Computed values

hexagonal CeRh₆Si₄ in P-6m2
functional: DFT (r2SCAN)
V/N: 15 Å3/atom

Tb3CuSnSe7 in P63
functional: DFT (r2SCAN)
V/N: 24 Å3/atom

cubic AcCd₂Lu in Fm-3m
functional: DFT (PBE)
V/N: 30 Å3/atom

RbNaSiO3 in Aea2
functional: DFT (r2SCAN)
V/N: 17 Å3/atom

monoclinic CdH₃IN in C2/m
functional: HSE06+D3
V/N: 20 Å3/atom

Ba3W2O9 in R-3c
functional: DFT (PBEsol)
V/N: 14 Å3/atom
expt.: volume 14.80 Å³/atom (diffraction)

orthorhombic F₄LiNi in Cmmm
functional: DFT (r2SCAN)
V/N: 10 Å3/atom

orthorhombic BrMgNZn in I2₁2₁2₁
functional: DFT (r2SCAN)
V/N: 19 Å3/atom